Simulation summary

r2SCAN+D3(BJ) gives defect chalcopyrite In2ZnTe4 (remark: doubtful: it includes the strain energy of another functional's geometry) a formation energy per atom of -0.47 eV atom⁻¹.

PBEsol gives the (100) surface of PbS2 [I4/mcm] (9.1 Å film) a surface formation energy of 0.43 J m-2.

LDA predicts that VReS3Te [Pmn21, #31] has a theoretical E_gap of 0.20 eV.

PBE gives Te substituting for As (next to 3 Al and 1 Ga) in Ga2Al2PAs3 [P3m1] (8.33% Te) a theoretical max. energy gap near EF of 0.781 eV and a theoretical energy of the lowest unoccupied state relative to the highest occupied state of 0.000 eV.

In the lab, bulk PbF2 (CaF2 type, Fm-3m) shows a band gap of 5.0 eV (approximate). PBEsol predicts that the (111) surface plane of cubic PbF2 (6.8-Å-thick slab) has a theoretical direct gap Eg,dir of 4.564 eV.

PBEsol predicts that Al2InN2P [P3m1, #156] has a formation energy per atom of -0.48 eV atom⁻¹.

Experimentally, TiO2 (phase not stated) has an electron affinity of 4.2 eV (approximate, solar cell photoanode). PBE gives the (100) surface of TiO2(B) [C2/m] (5.9 Å film) an E_vac − E_CBM of 4.54 eV.

Experimentally, BiFeO3 (R3c) has a volume of 12.48 Å³/atom (diffraction). PBE predicts that rhombohedral BiFeO3 [R3c] (remark: not the ground state) has an average volume per atom of 12.3 Å3/atom.